C15 TaV2 in Fd-3m
functional: HSE06+D3
mean atomic volume: 14 Å^3/atom
measured: volume = 15.29 Å³/atom (diffraction)

CaTiSiO5 in C2/c
functional: rVV10
elastic constant C33: 238 GPa
elastic constant C44: 49.9 GPa
elastic constant C66: 64.1 GPa

RuGa2 in Fddd
functional: rVV10
mean atomic volume: 15 Å^3/atom

NiCr2O4 in Fd-3m
functional: rVV10
spin magnetic moment μS on the nickel atom: 1.30 μ_B
spin magnetic moment μS on the chromium atom: 2.24 μ_B
measured: NiCr2O4 (Fddd): ordered moment = 1.83 μB (for Ni, 2 K, neutron powder diffraction), ordered moment = 1.49 μB (for Cr, 2 K, neutron powder diffraction)

Ta4AlC3 in P63/mmc
functional: HSEsol
remark: the same as without the splitting, since it is a metal in HSEsol
top Γ-point phonon frequency ν_max with the long-range dipole-dipole (LO-TO) correction: 746 cm⁻¹

BiCuOSe (bismuth copper oxyselenide) in P4/nmm
functional: HSE06 hybrid DFT
elastic constant C33: 108 GPa
elastic constant C44: 30.7 GPa
elastic constant C66: 48.7 GPa

Bi7F11O5 in C2
functional: RPBE
mean atomic volume: 17 Å^3/atom
measured: volume = 14.85 Å³/atom (293 K, diffraction)

rock salt samarium monotelluride, explicit 4f valence electrons
functional: GGA-PBE
incompressibility: 36 GPa
measured: bulk modulus = 40 GPa (298 K)

sphalerite (zinc sulfide)
functional: r2SCAN meta-GGA
cohesive energy per atom: 3.18 eV/atom
measured: cohesive energy = 3.17 eV per atom (β, 298 K)

zinc blende ZnSe in F-43m
functional: r²SCANh
elastic constant C33: 91.2 GPa
elastic constant C44: 41.9 GPa
elastic constant C66: 41.9 GPa
measured: C44 = 39.2 GPa (zinc blende)

alpha-SnS in Pnma
functional: HSEsol
Debye temperature θD: 247 K
measured: Debye temperature = 198 K (from elastic constants, ultrasonic pulse echo)

CuInTe2 in I-42d
functional: revTPSS
mean atomic volume: 30 Å^3/atom
measured: volume = 29.33 Å³/atom (diffraction)

B2 IrLu
functional: BLYP
mean atomic volume: 20 Å^3/atom
measured: volume = 18.46 Å³/atom (diffraction)

CsCl-type thallium bromide in Pm-3m, at the r2SCAN+D4 geometry
functional: r2SCAN meta-GGA
electronic part of the relative permittivity (εel): 5.47
measured: electronic permittivity = 5.4 (table mostly at 300 K)

Ba3Dy2P4S16 in Pbcn
functional: r²SCANh
lattice constant a: 19.267 Å
b-axis length: 10.342 Å
unit cell dimension c: 12.691 Å
measured: a = 19.112, b = 10.265, c = 12.602 Å (293 K, diffraction, on the paper's own axes)

zinc blende mercury selenide in F-43m
functional: SCAN
mean atomic volume: 29 Å^3/atom
measured: volume = 27.98 Å³/atom (diffraction)

orthorhombic tin selenide in Pnma
functional: BLYP
remark: it relaxed far from the starting structure; of the electrons alone, at long wavelengths
n: 2.92
linear birefringence: 0.735
measured: refractive index = 3.9 (orthorhombic distorted rock salt, 300 K)

Li2Se4SnZn in Pc
functional: r²SCAN+D4
lattice constant a: 6.699 Å
b-axis length: 7.035 Å
unit cell dimension c: 10.681 Å
∠(a, c): 128.79 °
measured: a = 6.685, b = 7.03 Å (single crystal, 296 K, single-crystal X-ray diffraction, on the paper's own axes)

alabandite (manganese sulfide)
functional: SCAN
formation enthalpy: -1.0 eV/atom
measured: formation enthalpy = -49.5 kcal/mol (α, 298 K)

β-potassium sulfate
functional: LAK
calculated band-gap energy: 6.3 eV

AuLa in Pnma
functional: PBE+D3
mean atomic volume: 27 Å^3/atom

SrB4O7 (strontium tetraborate) in Pmn2_1
functional: BEEF-vdW
calculated minimum direct band gap: 7.71 eV

monazite-type strontium selenate, using the r²SCAN-relaxed structure
functional: B3LYP
calculated band-gap energy: 6.2 eV

Ru2TiGe in Fm-3m
functional: PBE+D3
formation enthalpy: -0.7 eV/atom